Simulation summary

Crystal & Symmetry & Case & measured & Theory & Remark & Result \\
\hline
orthorhombic Sc$_2$ZrAs$_2$Se$_2$ & Pmmm & - & - & PET-OMat-S (machine-learned potential) & - & bulk modulus 83 GPa \\
rhombohedral Fe-Ni compound Fe$_2$Ni$_3$ & R$\bar{3}$m & -0.75% biaxial strain in the (0001) plane & - & DFT-PBEsol & - & strain normal to the (0001) plane 0.383 % \\
MoSSe & - & sheet, on the lattice of GeSSe & - & PW91 & - & computed band gap 0.0 eV \\
monoclinic ordered In$_{0.2}$Ga$_{0.6}$Al$_{0.2}$Sb$_{0.2}$As$_{0.8}$ & Cm & - & - & DFT-r2SCAN & - & density 5.107 g/cm³; mean distance to the nearest neighbour 2.490 Å; lattice constant a 21.49 Å; lattice constant b 4.139 Å; lattice constant c 5.868 Å; β of the conventional cell 105.8 ° \\
monoclinic ordered Si$_{0.5}$Ge$_{2.5}$P$_4$ & Cc & - & - & DFT-PBE & doubtful: it includes the strain energy of another functional's geometry & formation energy 0.1 eV per atom \\
orthorhombic indium monosulfide & - & at 2 GPa & - & DFT-PBEsol & - & longest distance from In to its first shell of neighbours 2.743 Å; change in volume -5.982 % \\
CsKNiF6 & F-43m & - & - & DFT (LDA) & - & computed band gap 1.5 eV \\
WS2 & - & sheet, +3% biaxial strain in its plane & - & DFT-HSE06 & - & electron affinity 4.1 eV \\
hexagonal ordered Ge$_{1.5}$Si$_{1.5}$N$_4$ & P$\bar{6}$ & -1% biaxial strain in the (0001) plane & - & DFT-PBEsol & - & strain normal to the (0001) plane 0.452 % \\
tetragonal hydrogen chloride & I4mm & at 2 GPa & - & GW (G0W0 from LDA) & - & computed band gap 8.1 eV \\
cubic LiAg$_2$Ge (lithium silver germanide) & Fm$\bar{3}$m & - & - & PW91 & - & density of states within about 0.2 eV of the Fermi level 0.253 states/eV per atom; mean Fermi velocity 9.872 10⁵ m/s \\
cubic ordered AlSb$_{0.25}$As$_{0.75}$ & P$\bar{4}$3m & +1.5% biaxial strain in the (001) plane, other dimensions held & - & PET-OMAD-S+D3(BJ) (machine-learned potential) & - & lowest optical phonon at the zone centre (negative if imaginary) 75.71 cm⁻¹ \\
cubic Li-Cd compound Li$_3$Cd & Fm$\bar{3}$m & +0.75% uniaxial strain along [111] & - & DFT (LDA) & - & computed band gap 0.0 eV \\
orthorhombic ordered Si$_{0.5}$Sn$_{0.5}$ & I2$_1$2$_1$2$_1$ & - & - & DFT-r2SCAN & - & computed smallest direct gap 0.494 eV \\
tetragonal Rb$_2$KFeF$_5$ (rubidium potassium iron fluoride) & P4/mbm & - & - & PBE+U & - & net magnetic moment 0.4 μB per atom \\
hexagonal CsSr$_2$AsCl$_2$ & P$\bar{6}$m2 & +2.25% shear strain between [0001] and [1-100] & - & HSE06@PBE & - & computed band gap 1.2 eV \\
Pb2TiNbO6 & P4/mmm & -2.25% biaxial strain in the (001) plane & - & DFT-PBE & - & density of states within about 0.2 eV of the Fermi level 0.245 states/eV per atom; energy relative to the unstrained cell 15.24 meV/atom; mean in-plane stress, positive in tension -8.413 GPa \\
monoclinic ordered Ge$_{0.5}$Si$_{2.5}$N$_4$ & Pm & +1.2% biaxial strain in the (010) plane & - & DFT-PBEsol & - & hole mass (harmonic mean over directions) 1.165 m_e; mean in-plane stress, positive in tension 6.093 GPa \\
orthorhombic Nb$_2$V$_2$CN$_3$ & Imm2 & -1.5% uniaxial strain along [001] & - & LDA+SOC & - & density of states within about 0.2 eV of the Fermi level 0.500 states/eV per atom \\
BaPbSn2O6 & P4/mmm & -0.5% uniaxial strain along [001] & - & DFT-PBE & - & mean electron effective mass 0.21 electron masses \\
NaCl-type zinc telluride & - & - & ZnTe (F-43m): volume 28.22 Å³/atom (diffraction) & DFT-r2SCAN & - & volume 24 Å³ per atom \\
monoclinic Mg$_2$CuGeO$_4$ & Cm & -1.5% uniaxial strain along [001] & - & r²SCAN+rVV10 & - & density of states within about 0.2 eV of the Fermi level 0.300 states/eV per atom \\
Cu2ZnSnSe4 & I-42m & -3% uniaxial strain along [001], other dimensions held & - & DFT-PBEsol & - & energy relative to the unstrained cell 6.014 meV/atom; uniaxial stress, positive in tension -2.718 GPa \\
hexagonal close-packed silver & - & started as hcp & - & DFT-PBE & doubtful: it includes the strain energy of another functional's geometry & energy relative to the P63/mmc structure 0.79 meV/atom \\